Calculated properties

With r²SCAN+U, we obtain for CoO (cobalt monoxide) (P1) an E_f of -1.21 eV per atom. As measured, CoO (Fm-3m) has a formation enthalpy of -237.9 kJ/mol, or -1.233 eV/atom. With r²SCAN, we obtain for KAuSb (P6₃/mmc) an E_f of -0.45 eV per atom. Calculations on Mo₂O₅ (molybdenum(V) oxide) (C2/c) with r²SCAN+U yield an E_f of -1.92 eV per atom. Calculations on Na4Li6Cr5F24 (I41/a) with r²SCAN+U yield an E_f of -3.07 eV per atom. With GGA-PBEsol, we obtain for VPt₂ (Cmcm) an E_f of -0.57 eV per atom. Measurements on VPt2 (Immm) find a formation enthalpy of -111.6 kJ/mol (direct synthesis calorimetry at 1473 K). Calculations on La2MnRhO6 (P21/c) with r²SCAN+U yield an E_f of -2.73 eV per atom. Calculations on GdIr₄Sn₂ (I4/mcm) with GGA-PBE yield an E_f of -0.26 eV per atom. With r²SCAN, we obtain for LuMnPO (P4/nmm) an E_f of -2.14 eV per atom. With r²SCAN, we obtain for Be2(PO4)F (P1) an E_f of -2.80 eV per atom. With r²SCAN, we obtain for ThRhAsN (P4/nmm) an E_f of -1.42 eV per atom. Calculations on Hf₅TaFeIn (P4mm) with r²SCAN yield an E_f of -0.07 eV per atom. Calculations on rock-salt caesium bromide (Fm3̄m) with GGA-PBE yield an E_f of -1.81 eV per atom. In the lab, CsBr (Pm-3m) shows a formation enthalpy of -395 kJ/mol (298 K). Calculations on WBe₂ (Fd3̄m) with GGA-PBE yield an E_f of -0.30 eV per atom. With GGA-PBE, we obtain for KSbP₂S₆ (P2₁) an E_f of -0.49 eV per atom. Calculations on ScCoC₂ (P4/nmm) with GGA-PBE yield an E_f of -0.33 eV per atom. Calculations on BiTh₃Se₄Br (Pm) with HSEsol yield an E_f of -1.72 eV per atom. With r²SCAN, we obtain for Mn₃FeIr₆ (P4/mmm) an E_f of -0.29 eV per atom. Calculations on NiPO₄ (nickel(III) phosphate) (C2/c) with r²SCAN yield an E_f of -1.76 eV per atom. With r²SCAN, we obtain for NaMnN2 (I-42d) an E_f of -0.30 eV per atom. With r²SCAN+rVV10, we obtain for ThZrCl8 (I-4) an E_f of -2.33 eV per atom. With r²SCAN+rVV10, we obtain for VO(PO₄) (vanadium oxyphosphate) (C2/m) an E_f of -2.43 eV per atom. In the lab, VO(PO4) (phase not stated) shows a formation enthalpy of -1658.5 kJ/mol, or -2.4556 eV/atom (298 K). With r²SCAN+rVV10, we obtain for CsAuClF₂ (I4/mmm) an E_f of -1.70 eV per atom. Calculations on SrAl₂Cl₈ (strontium tetrachloroaluminate) (C2/c) with r²SCAN+rVV10 yield an E_f of -2.16 eV per atom. Calculations on BaLaFeO₄ (I4mm) with HSE yield an E_f of -2.69 eV per atom.